Al5Ga3As4Sb4 (Pm) / r²SCAN / E_f -0.35 eV per atom
corundum-type In2O3, (0001)-oriented surface, 4.9 Å slab / GGA-PBEsol / ionization potential (IP) 5.64 eV [measured: In2O3 (Ia-3): ionisation energy = 8.15 eV]
Co2ZnGe (Fm-3m), (110) surface, 4.0 Å film / MACE-MPA-0 (machine-learned potential) / E_surf 1.30 J/m²
monoclinic Li3Ga2AlS5O (Cm) / GGA-PBEsol (remark: doubtful) / CBM effective mass 0.67 mₑ
trigonal Cd4Se3Te (P3m1), Sb-on-Cd substitution (site 2 of 4), substituted fraction x = 1/16 / r²SCAN+D4 (remark: doubtful: the moment doesn't fit the electron count, so bands are partly filled on this k-mesh) / net spin magnetisation per cell 0.773 μB / highest spin moment of any atom 0.221 μB
rhombohedral graphite (C) (R-3m), ultrathin sheet, layer number N = 1 / DFT-LDA (remark: doubtful: the reference from which the result counts may be unsound) / energy of cleavage 0.14 J/m²
rhombohedral MgZn4S4Se (R3m), (11-20)-oriented surface, 3.9 Å slab / PBEsol+D3 / conduction band minimum below the vacuum level 2.81 eV
Co3S4 (Fd-3m), Ni substituting for Co (4-fold site), 8.33% Ni / GGA-PBEsol / DOS within ~0.4 eV of E_F 0.574 states/eV per atom
tetragonal Ga2AlSb3 (I-4m2), (100)-oriented surface, 4.4 Å slab / GGA-PBE / conduction band minimum below the vacuum level 3.94 eV
Co2PdNi (Pmmm) / EAM (force field) / B_0 166 GPa
tetragonal W2Mo (I4/mmm), (001)-oriented surface, 14.2 Å slab / optB88-vdW / workfunction 4.41 eV
RbCu3S2 (C2/m) / GGA-PBEsol / computed band gap 0.47 eV
tetragonal HfZrO4 (P-421m), (001)-oriented surface, 6.4 Å slab / HSE06@PBE / computed min. direct gap 5.927 eV
triclinic Zn4Sn4SbP7 (P1) / r²SCAN / calculated density 4.733 g/cm³ / avg. NN distance r_NN 2.425 Å / lattice parameter a 7.022 Å / lattice constant b 7.023 Å / cell parameter along the c axis 8.112 Å / average distance from Sb to its 4 nearest neighbors 2.665 Å
orthorhombic HfTiSi2 (Pmn21), (100)-oriented surface, 7.4 Å slab / GGA-PBEsol / avg. NN distance r_NN 2.483 Å / geometric slab thickness excluding atomic radii 5.720 Å / minimum nearest-neighbour distance 2.378 Å
rhombohedral Li2Zn2PAs (R3m), neutral antisite Li on the Zn sublattice (10-fold site), +1.2% equibiaxial strain in (0001) ∥ cubic {111}, supercell size: 24 atoms / GGA-PBE / mean radial displacement of the defect's first coordination shell (positive outward) -0.012 Å / largest host-atom relaxation distance 0.068 Å
monoclinic W2Se3Te (C2/m) / GGA-PBE / harmonic average of the effective mass of holes over crystal directions 0.949 mₑ
hexagonal FeTaN2 (P-6m2), (11-20)-oriented surface, 4.4 Å slab / GGA-PBE / E_surf 1.90 J/m²
trigonal Ba2CaF6 (P-3m1) / GGA-PBEsol / B_0 66 GPa
orthorhombic Ta3CN2 (Amm2) / GGA-PBE / E_f -0.89 eV per atom
orthorhombic SnO (Pmn21), ultrathin sheet, 2-layer-thick film / HSE06@PBE / computed band gap 2.90 eV [measured: SnO (P4/nmm): optical gap = 4.2 eV (nanostructure, 1 layer, electron energy-loss onset)]
In5GaAl2Sb8 (Imm2) / PET-MAD-S 1.6 (machine-learned potential) / B_0 45 GPa
rock-salt YN (Fm-3m), (001)-oriented surface, 4.9 Å slab / RPBE (remark: doubtful: it includes the strain energy of another functional's geometry) / E_surf 0.77 J/m²
rhombohedral LuOF (R-3m), (0001)-oriented surface, 18.6 Å slab / LAK / ionization potential (IP) 6.86 eV
tetragonal NbSb5O6 (I4/mmm) / GGA-PBE (remark: doubtful: it includes the strain energy of another functional's geometry) / E_f -0.83 eV per atom
thortveitite-type In2Ge2O7 (C2/m) / DFT-LDA / E_f -1.98 eV per atom
C15b Laves phase CaMgNi4 / DFT-LDA / DOS within ~0.4 eV of E_F 0.909 states/eV per atom
half-Heusler MnPtSb, (110)-oriented surface, 8.8 Å slab / CHGNet 0.3.0 (machine-learned potential) / E_surf 0.51 J/m²
rhombohedral HfZrCN (R3m), (11-20)-oriented surface, 8.1 Å slab / GGA-PBE / workfunction 3.12 eV
Hg5S4Se (I-4m2), (100) surface, 4.2 Å film / WC (remark: doubtful: it includes the strain energy of another functional's geometry) / E_surf 0.25 J/m²
orthorhombic In2GaAsSb2 (Imm2) / GGA-PBE / lattice parameter a 4.474 Å / lattice constant b 13.46 Å / cell parameter along the c axis 6.315 Å / calculated density 5.396 g/cm³ / avg. NN distance r_NN 2.653 Å / minimum nearest-neighbour distance 2.601 Å
monoclinic HfSnS4 (P2/m), ultrathin sheet, 2-layer-thick film / rev-vdW-DF2 / conduction band minimum below the vacuum level 6.52 eV